Simulation summary

Within r2SCAN, Si2CSn (Pmm2) (at 3 GPa) (remark: doubtful) is found to have a lattice parameter along the a axis of 4.052 angstrom, a unit-cell edge length c of 7.214 angstrom, a minimum distance from C to its nearest neighbors of 1.933 angstrom and a ΔV/V0 of -5.735 %.

cubic CaMgPt₄ (F4̄3m) was studied in PBEsol, where its formation energy equals -0.7 eV per atom.

Within rev-vdW-DF2, monoclinic Ge₂SnSe₂Te₂ (C2/m) is found to have a crystallographic density Dx of 5.903 g/cm3, an average nearest-neighbour interatomic distance of 2.668 angstrom, a lattice parameter along the a axis of 12.26 angstrom, a unit-cell parameter b of 3.917 angstrom, a unit-cell edge length c of 8.789 angstrom and a ∠(a, c) of the conventional cell of 115.4 degrees.

Mn2Li5Ga (Pbam) was studied in r2SCAN, where its magnetic moment equals 0.0 Bohr magnetons per atom.

Within r2SCAN, tetragonal SrIrGe₃ (I4mm) (uniaxial strain ∥ [110]: -0.75%) is found to have a V/N of 20 Å³/atom.

Within LDA, tetragonal RbAgC₂ (P4₂/mmc) is found to have a CBM effective mass of 0.33 m_0.

Si5Ge3C2 (Cm) (at 12 GPa) was studied in r2SCAN, where its lattice parameter along the a axis equals 11.71 angstrom, its unit-cell parameter b equals 3.449 angstrom, its unit-cell edge length c equals 8.620 angstrom, its crystallographic density Dx equals 4.213 g/cm3, its average nearest-neighbour interatomic distance equals 1.986 angstrom and its minimum distance from Si to its nearest neighbors equals 1.869 angstrom.

Within HSE06+D3, orthorhombic C₄H₆O₂ (Fdd2) (under 8 GPa pressure) is found to have a V/N of 7 Å³/atom.

Within MGGAC, tetragonal HfPdFeGa (I4̄m2) (+1.2% shear deformation between [001] and [110]) is found to have a magnetic moment of 0.0 Bohr magnetons per atom.

Within SevenNet-0 (machine-learned potential), tetragonal WCo₂Ni (P4/mmm) is found to have a K0 of 263 GPa.

Within PBEsol, monoclinic ZrO2 (P21/c) (+4.5% shear strain between [010] and [100]) is found to have a computed direct band gap of 3.619 eV. When unstrained ZrO2 (monoclinic, P21/c) is measured, the smallest direct gap is 5.3 eV (electron energy loss spectroscopy).

monoclinic NaLiRu₂Se₆ (C2) was studied in r2SCAN, where its mean first-shell distance ⟨R⟩ for the Se site equals 2.573 angstrom.